[SevenNet-0 (machine-learned potential)] Tl3AsS3 (space group R3m), -0.8% biaxial strain in the (0001) plane (remark: doubtful: it relaxed to a cell whose proportions differ from the given one's by over 8%): V/N = 29.2 Å^3/atom; vs experiment: unstrained Tl3AsS3 (R3m): volume 26.41 Å³/atom (diffraction)
[HSE] Sc4PtNi2Sn (space group R-3m): V/N = 18.0 Å^3/atom
[rVV10] monoclinic C14H24Si2 (space group C2/m): V/N = 9.5 Å^3/atom; vs experiment: volume 10.27 Å³/atom (173 K, diffraction)
[r²SCAN] triclinic Cu2SrAsF8 (space group P-1): V/N = 13.7 Å^3/atom